Calculated properties

ZrMoCu6 intermetallic (Pmm2, No. 25)
functional: LAK
average DOS within approximately ±0.2 eV of the Fermi level: 0.365 states/eV per atom

Zr3Ge3N8 (R3, No. 146), lattice parameters set to Zr3Si3N8 values
functional: PBEsol
computed min. direct gap: 2.382 eV

HgZn3Se2Te2 (Pmm2, No. 25)
functional: PBE0@PBE
computed min. direct gap: 1.907 eV

ordered Mg0.25Zn0.75O (R3m, No. 160), [1-100] axis strained by +3%, remaining dimensions unchanged
functional: PBEsol
computed band-gap energy: 0.91 eV
expt.: Mg0.25Zn0.75O (alloy, wurtzite, P63mc): band gap 3.8 eV (film, 300 K, optical absorption)

LaYAl2O6 (R32), -0.5% biaxial strain in the (0001) plane
functional: MACE-MPA-0 (machine-learned potential)
strain energy E_s: 0.757 meV atom⁻¹
direction-averaged in-plane stress σ_ip (positive for tension): -2.257 GPa

TaNbNi2Al4 (Cm), at 7.5 GPa
functional: PBEsol
volume: 13.8 A^3/atom

indium gallium phosphide InGa2P3 (Cm, No. 8), uniaxial [100] strain of +2.25%
functional: PBEsol
volume: 22.0 A^3/atom

strontium aluminum hafnium oxide SrAl2HfO6 (P4/mmm, No. 123)
functional: r2SCAN
density ρ: 6.959 g/cm^3
average distance from each atom to its closest neighbor: 1.971 angstrom
a-axis lattice constant: 3.674 angstrom
unit cell dimension c: 7.353 angstrom
Hf-site bond length averaged over the 12 nearest neighbours: 2.487 angstrom

Zr2CN (P4/mmm, No. 123), uniaxial [100] strain of +0.75%
functional: LDA
N(E_F): 0.244 states/eV per atom
mean magnitude of the group velocity on the Fermi surface: 7.943 10⁵ m/s

thortveitite-type Mg2As2O7, (001) biaxial strain, ε = +1%
functional: PBE
a-axis lattice constant: 6.680 angstrom
lattice parameter b: 8.762 angstrom
unit cell dimension c: 4.810 angstrom
density ρ: 3.770 g/cm^3
average distance from each atom to its closest neighbor: 1.780 angstrom
distance from magnesium to the closest atom in its first coordination shell: 2.082 angstrom
expt.: Mg2As2O7 (C2/m): a = 6.567, b = 8.524, c = 4.739 Å (X-ray diffraction, on the paper's own axes); unstrained Mg2As2O7 (thortveitite type, C2/m): density 4.004 g/cm³ (X-ray density)

CdIn2Se2Te2 (C2, No. 5), uniaxial [100] strain of +1.5%
functional: PBE
effective mass of electrons: 0.11 m₀

ordered Ga0.5Al0.5N (P3m1, No. 156), uniaxial [1-100] strain of -1.5%
functional: GW (G0W0@LDA)
computed band-gap energy: 4.33 eV

cesium aluminum gallium sulfide Cs2AlGaS4 (C2, No. 5)
functional: rev-vdW-DF2
effective mass of electrons: 0.36 m₀

bütschliite K2CaC2O6, (0001) biaxial strain, ε = +1.5%
functional: mBJ
remark: doubtful
effective mass of electrons: 1.28 m₀

rock-salt GaN (Fm-3m, No. 225), uniaxial [111] strain of +1.6%
functional: PBE
computed min. direct gap: 2.154 eV
expt.: unstrained GaN (wurtzite, P63mc): band gap 3.3 eV

ordered WS0.25Se1.75 (P3m1, No. 156)
functional: PET-MAD-S 1.6+D3(BJ) (machine-learned potential)
volume: 20.4 A^3/atom

barium strontium lead oxide BaSrPb2O6 (Fm-3m, No. 225)
functional: MACE-MPA-0 (machine-learned potential)
polycrystalline shear modulus in the Voigt-Reuss-Hill approximation: 54.71 GPa
Hill Young's modulus E_H: 139.6 GPa
C11: 203.5 GPa
C12: 53.74 GPa
C44: 44.26 GPa
Hill-averaged Poisson ratio: 0.276

lithium antimonide Li2Sb (P4/nmm, No. 129)
functional: PBEsol
volume: 19.4 A^3/atom
expt.: Li2Sb (P-62c): volume 19.83 Å³/atom (diffraction)

Ga2AlAsSb2 (P3m1, No. 156)
functional: PET-OMat-S (machine-learned potential)
E_f: -0.19 eV atom⁻¹

PbTa4C4Sn (P3m1)
functional: MACE-MPA-0 (machine-learned potential)
remark: without LO-TO splitting
maximum zone-center phonon frequency (no LO-TO splitting): 563 cm^-1

CoNiAl2 intermetallic (P4/mmm, No. 123), under 12 GPa
functional: MACE-MPA-0 (machine-learned potential)
remark: without LO-TO splitting
maximum zone-center phonon frequency (no LO-TO splitting): 426 cm^-1

La2NiO4 (Fmmm), +2.4% biaxial strain in the (110) plane
functional: PBEsol
maximum first-shell Ni–neighbour separation r_max: 1.912 angstrom
out-of-plane strain normal to (110): -2.528 %

hafnium zirconium titanium oxide HfZr2TiO8 (I-4, No. 82)
functional: PBE
computed band-gap energy: 3.34 eV

Ca4Mn6MoO16 (Fmm2)
functional: PBE+U
highest spin magnetic moment among all atomic sites: 3.720 μB

ordered InAs0.5Sb0.5 (P-4m2, No. 115), lattice parameters set to In2PSb values
functional: vdW-DF-cx
remark: without LO-TO splitting
maximum zone-center phonon frequency (no LO-TO splitting): 217 cm^-1

Ga3AlN3Sb (P3m1, No. 156)
functional: LDA
remark: doubtful
average DOS within approximately ±0.2 eV of the Fermi level: 0.127 states/eV per atom

MoRu3 intermetallic (P3m1, No. 156), uniaxial [0001] strain of +3%
functional: PET-OMAD-S (machine-learned potential)
strain energy E_s: 15.74 meV atom⁻¹
uniaxial stress (tension positive): 12.20 GPa

Sn3SSe2 (P-3m1)
functional: vdW-DF-C09
remark: without LO-TO splitting
maximum zone-center phonon frequency (no LO-TO splitting): 205 cm^-1

Zr2V2WMo intermetallic (C2/m, No. 12)
functional: LDA
average DOS within approximately ±0.2 eV of the Fermi level: 1.143 states/eV per atom

Ge5C3 (P3m1)
functional: GFN1-xTB (tight binding)
average DOS within approximately ±0.2 eV of the Fermi level: 0.103 states/eV per atom

tantalum titanium palladium silicide TaTiPd2Si4 (Pm, No. 6), under 10 GPa
functional: PBE
maximum first-shell Pd–neighbour separation r_max: 2.606 angstrom
volumetric change: -6.703 %

Mg5AgAuZn5 intermetallic (Pm, No. 6), (010) biaxial strain, ε = -1.5%
functional: PBE
computed band-gap energy: 0.00 eV